Computed values

Q: What does LDA give for Cd5SeTe4 (Imm2)?
A: The computed direct gap E_g,dir is 0.552 eV.
In the lab, Cd5SeTe4 (alloy, F-43m) shows a band gap of 1.43 eV (photoluminescence).

Q: What does HSE06 give for Sc2InGaSe6 (R3) (+3% (0001) biaxial strain, out-of-plane dimension fixed)?
A: The computed direct gap E_g,dir is 1.399 eV.

Q: What does HSE06 give for Y2HfZrO7 (Cm)?
A: The computed direct gap E_g,dir is 6.107 eV.

Q: What does r2SCAN give for GeZnSn2O6 (R3)?
A: The computed direct gap E_g,dir is 2.587 eV.

Task: estimate the LDA result for Ga3AlN4 (Pm) (+2.4% uniaxial strain along [010]).
Answer: computed direct gap E_g,dir 2.436 eV
Measurements on Ga3AlN4 (alloy, P63mc) find a band gap of 3.95 eV (film, 106 nm, 300 K, spectroscopic ellipsometry).

Task: estimate the LDA result for a sheet of SnCdSSe (+0.8% biaxial strain in its plane).
Answer: computed direct gap E_g,dir 0.731 eV

Task: estimate the HSE06@PBE result for Pb4MgS4Se (Cm).
Answer: computed direct gap E_g,dir 1.310 eV

Q: What does PBEsol give for strontium titanate (SrTiO3) (Pm-3m) (constrained to the SrHfO3 lattice)?
A: The computed direct gap E_g,dir is 2.000 eV.
Measurements on unstrained SrTiO3 (Pm-3m) find a smallest direct gap of 3.85 eV (spectroscopic ellipsometry at room temperature).

Task: estimate the LDA result for GeBi3SbTe7 (P3m1).
Answer: computed direct gap E_g,dir 0.292 eV

Task: estimate the PBE0@PBE result for InGaAl2O6 (Cm) (biaxially strained by +1.5% in the (010) plane).
Answer: computed direct gap E_g,dir 5.155 eV

Q: What does PBE0 give for InScN2 (P3m1) (+2% uniaxial strain along [1-100], other dimensions held)?
A: The computed direct gap E_g,dir is 3.054 eV.

Q: What does PBEsol give for tin dioxide (SnO2) (P6_222)?
A: The computed direct gap E_g,dir is 1.845 eV.
As measured, SnO2 (rutile, P42/mnm) has a band gap of 3.8 eV (powder, UV-vis-NIR diffuse reflectance).

Q: What does HSE06@PBE give for Mg2Zn2S3Se (P3m1) (biaxially strained by +1.6% in the (10-10) plane)?
A: The computed direct gap E_g,dir is 2.815 eV.

Q: What does PBE give for In5BP2As4 (P1) (remark: doubtful: the gap is so narrow that the bands may be crossed or inverted)?
A: The computed direct gap E_g,dir is 0.074 eV.

Q: What does PBE0@PBE give for monoclinic Na3YCl6 (P21/c)?
A: The computed direct gap E_g,dir is 7.636 eV.

Task: estimate the GW (G0W0@PBE) result for Be2AsI (P3m1).
Answer: computed direct gap E_g,dir 3.168 eV

Task: estimate the PBE0@PBE result for Li8ZrO6 (R-3).
Answer: computed direct gap E_g,dir 7.968 eV

Task: estimate the GW (G0W0@PBE) result for LiNbO3-type magnesium metasilicate (-2.4% axial strain in the [1-100] direction).
Answer: computed direct gap E_g,dir 8.439 eV
Experiment gives unstrained MgSiO3 (enstatite, Pbca) a band gap of 8.8 eV (300 K, normal-incidence specular reflectance).

Task: estimate the HSE06@PBE result for Mg6CdZnO8 (P4/mmm) (+1.5% biaxial strain in the (001) plane, other dimensions held).
Answer: computed direct gap E_g,dir 4.235 eV

Task: estimate the PBEsol result for Pb4SSe3 (R-3m) (-1% uniaxial strain along [11-20]) (remark: doubtful: the gap is so narrow that the bands may be crossed or inverted).
Answer: computed direct gap E_g,dir 0.162 eV

Task: estimate the PBEsol0 result for Li2TaNbSe6 (R3).
Answer: computed direct gap E_g,dir 1.445 eV

Task: estimate the r2SCAN result for CuPt-ordered GaAlAs2 (-0.75% axial strain in the [0001] direction).
Answer: computed direct gap E_g,dir 1.287 eV

Task: estimate the LDA (VWN) result for vacancy-ordered double perovskite cesium tellurium iodide (shear strain of +3.6% between the [110] and [001] directions).
Answer: computed direct gap E_g,dir 1.393 eV

Q: What does LDA give for B1 calcium selenide (+2.4% axial strain in the [111] direction)?
A: The computed direct gap E_g,dir is 2.640 eV.
As measured, unstrained CaSe (NaCl type, Fm-3m) has a smallest direct gap of 4.9 eV (single crystal, 2 K, direct gap at X point).

Task: estimate the HSE06@PBE result for a 2D form of SnBiSbTe4.
Answer: computed direct gap E_g,dir 1.032 eV

Task: estimate the GW (G0W0@PBEsol) result for HfZr3O8 (P-4m2) (shear strain of +6.75% between the [001] and [110] directions).
Answer: computed direct gap E_g,dir 5.878 eV

Task: estimate the PBE result for Ba2ZrTiO6 (Fm-3m).
Answer: computed direct gap E_g,dir 2.212 eV

Task: estimate the AM05 result for InGaPAs (I212121).
Answer: computed direct gap E_g,dir 0.251 eV

Task: estimate the AM05 result for Rb2PbCdI6 (P4/mmm).
Answer: computed direct gap E_g,dir 1.385 eV

Task: estimate the r2SCAN0 result for SnSiO4 (P2_1).
Answer: computed direct gap E_g,dir 6.138 eV

Q: What does PBE0 give for Sc2PbHfO6 (R-3) (at 3 GPa)?
A: The computed direct gap E_g,dir is 5.130 eV.

Q: What does SCAN give for PbCdS2 (R3m)?
A: The computed direct gap E_g,dir is 1.570 eV.